{"compound": "Zn2CdMgO4", "space_group": "Cm", "method": "DFT (PBEsol)", "remark": "doubtful", "static dielectric constant κ": 9.8}
{"compound": "Hf2LuNaO6", "space_group": "Pmm2", "method": "DFT (PBEsol)", "formation energy [eV atom⁻¹]": -3.27}
{"compound": "Cs3As (caesium arsenide)", "space_group": "Fm-3m", "system": "at 2 GPa", "method": "DFT-LDA", "remark": "without LO-TO splitting", "highest-frequency Γ mode without LO–TO splitting [cm⁻¹]": 106}
{"compound": "AlIn5P6", "space_group": "Cm", "system": "+3% [001] uniaxial strain", "method": "rVV10", "theoretical bandgap energy [eV]": 0.68}
{"compound": "PtNa2H6", "space_group": "Fm-3m", "system": "(001)-plane biaxial strain: +2%", "method": "DFT (PBEsol)", "frequency of the lowest Γ-point optical mode (negative values denote imaginary frequencies) [cm⁻¹]": 130.6, "orientationally averaged electronic relative permittivity ε_r,∞": 3.372, "long-wavelength refractive index n_∞ averaged over polarisation directions": 1.836, "signed birefringence (n_ε − n_ω)": 0.001}
{"compound": "Zn5S4Se", "space_group": "R3m", "method": "Stillinger-Weber (force field)", "volume [Å³ per atom]": 20.4}
{"compound": "NaWO3", "space_group": "Pm-3m", "method": "r2SCAN meta-GGA", "lattice parameter along the a axis [Å]": 3.877, "calculated density [g/cm3]": 7.263, "mean distance to the closest neighbouring atom [Å]": 2.099, "expt.": "a = 3.862 Å (perovskite, cubic or pseudocubic cell)"}
{"compound": "orthorhombic tungsten semicarbide", "system": "-1.6% [001] uniaxial strain", "method": "DFT (PBEsol)", "N(E) within ~0.4 eV of E_F [states/eV per atom]": 0.476, "total energy per atom referenced to zero strain [meV per atom]": 4.181, "stress along the uniaxial loading direction (positive for tension) [GPa]": -6.612}
{"compound": "AlInPAs", "space_group": "Pm", "system": "+1.5% [010] uniaxial strain", "method": "r2SCAN meta-GGA", "direction-averaged hole mass m_h (harmonic mean) [m₀]": 0.238, "total energy per atom referenced to zero strain [meV per atom]": 1.717, "stress along the uniaxial loading direction (positive for tension) [GPa]": 1.509}
{"compound": "NaKNiF4", "space_group": "I4mm", "system": "-1.2% biaxial strain in the (001) plane", "method": "DFT (PBEsol)", "volume [Å³ per atom]": 13.6}
{"compound": "perovskite KZnF3", "space_group": "Pm-3m", "system": "+2% uniaxial strain along [001], other dimensions held", "method": "DFT (PBEsol)", "remark": "without LO-TO splitting", "highest-frequency Γ mode without LO–TO splitting [cm⁻¹]": 417, "expt.": "unstrained KZnF3 (Pm-3m): highest zone-centre phonon = 408.1 cm⁻¹ (single crystal, infrared reflectivity at room temperature)"}
{"compound": "WTe2 (tungsten telluride)", "system": "freestanding sheet", "method": "DFT (PBEsol)", "conduction band minimum below the vacuum level [eV]": 3.52}
{"compound": "BaSrTi2O6 (BST50)", "space_group": "Fm-3m", "system": "+3% strain along the [111] axis, no transverse cell relaxation", "method": "rigid-ion Morse (force field)", "remark": "without LO-TO splitting", "highest-frequency Γ mode without LO–TO splitting [cm⁻¹]": 775}
{"compound": "Hf2CaBaO6", "space_group": "P4/mmm", "method": "DFT (PBE)", "calculated density [g/cm3]": 7.316, "mean distance to the closest neighbouring atom [Å]": 2.245, "lattice parameter along the a axis [Å]": 5.874, "unit-cell edge length c [Å]": 4.147, "mean Ba-site bond distance (CN = 12) [Å]": 2.953}
{"compound": "Al2GaInN4", "space_group": "Pm", "method": "HSE06@PBE", "theoretical minimum direct band gap [eV]": 2.865}
{"compound": "ReO3-type tungsten(VI) oxide", "system": "-3% (110) biaxial strain, out-of-plane dimension fixed", "method": "DFT (PBEsol)", "total energy per atom referenced to zero strain [meV per atom]": 48.35, "mean in-plane stress σ_∥ (positive = tensile) [GPa]": -20.19}